Calculated properties

CaLiSn (I4/mmm) | HSE06 hybrid DFT (remark: without LO-TO splitting) | ω_max(Γ): 397 cm-1
BeBi4CdSi2 (I-4, no. 82) | PET-OMat-S (machine-learned potential) | formation enthalpy: 0.32 eV atom⁻¹
ordered LaCuAl2.5Ga0.5 (Amm2, no. 38) | MACE-MPA-0 (machine-learned potential) | formation enthalpy: -0.52 eV atom⁻¹
Mn4BC (I422) | r2SCAN meta-GGA (remark: without LO-TO splitting) | ω_max(Γ): 634 cm-1
Bi2CoO6 (P-31m, no. 162) | r2SCAN+rVV10 | formation enthalpy: -0.92 eV atom⁻¹
ordered ZrTa0.5Nb2.5O6 (P1, no. 1) | r2SCAN meta-GGA | ⟨ε_∞⟩: 6.347 | directionally averaged long-wavelength refractive index: 2.519
As2CsMg4P (P4/mmm, no. 123) | r2SCAN meta-GGA | lowest optical-branch frequency at the BZ center (negative for an imaginary mode): 41.72 cm-1 | ⟨ε_∞⟩: 6.223 | directionally averaged long-wavelength refractive index: 2.494
BaSrPtGa (R3m) | r2SCAN meta-GGA | calculated density: 5.561 g/cc | mean nearest-neighbor separation: 2.938 Å | lattice parameter a: 4.476 Å | ⟨d⟩ from the Ga site to its 3 NNs: 2.584 Å
CdCu2GeSSe3 (Cm, no. 8), at a pressure of 3 GPa | DFT (PBEsol) (remark: without LO-TO splitting) | ω_max(Γ): 357 cm-1
AlAs2Ga2P (P3m1, no. 156), at a pressure of 8 GPa | WC | computed min. direct gap: 1.514 eV
Ca6S2Se3 (C2/m, no. 12) | MACE-MPA-0 (machine-learned potential) (remark: without LO-TO splitting) | ω_max(Γ): 206 cm-1
SrZrF6 (Fm-3m) | DFT (PBEsol) (remark: doubtful) | m_h* (harmonic average over directions): 5.886 m0
BaO6SSe (R3, no. 146) | HSE06+D3(BJ) | formation enthalpy: -1.50 eV atom⁻¹
Ba2BrLuO3 (P4/nmm, no. 129) | HSE06 hybrid DFT (remark: doubtful: it includes the strain energy of another functional's geometry) | formation enthalpy: -3.02 eV atom⁻¹
Mg4O8SnZr (P2/m, no. 10) | r2SCAN+D3(BJ) | static dielectric constant: 13.1
GaPPt2Zr2 (I-42d, no. 122) | r2SCAN meta-GGA | formation enthalpy: -1.13 eV atom⁻¹
NbCr2C2 (R-3m), -0.75% uniaxial strain along [1-100] | SevenNet-l3i5 (machine-learned potential) | lowest optical-branch frequency at the BZ center (negative for an imaginary mode): 143.5 cm-1
PdSnSb2 (Cmmm) | PET-OMat-S (machine-learned potential) | lowest optical-branch frequency at the BZ center (negative for an imaginary mode): 42.40 cm-1
Br6MgSn (R-3, no. 148), -1.5% equibiaxial strain in (0001) | HISS+SOC | volume: 27.9 A^3/atom
ClH2Lu (R-3m, no. 166) | HSE06+D3(BJ) | computed min. direct gap: 2.691 eV | m_h* (harmonic average over directions): 0.223 m0 | Hill shear modulus: 30.90 GPa | E_VRH: 76.31 GPa | elastic tensor component C11: 162.1 GPa | elastic tensor component C12: 39.23 GPa
Mo5Ru (P4/mmm, no. 123) | r2SCAN meta-GGA | computed energy band gap: 0.00 eV
AuGaPd2Sn (P3m1, no. 156) | MACE-MPA-0 (machine-learned potential) (remark: without LO-TO splitting) | ω_max(Γ): 188 cm-1
Al2Pt2Rh (C2/m, no. 12) | r2SCAN meta-GGA | computed energy band gap: 0.00 eV
AlSb (Pa-3) | PET-OMAD-S+D3(BJ) (machine-learned potential) | volume: 25.4 A^3/atom; vs observed: AlSb (F-43m): volume = 28.86 Å³/atom (diffraction)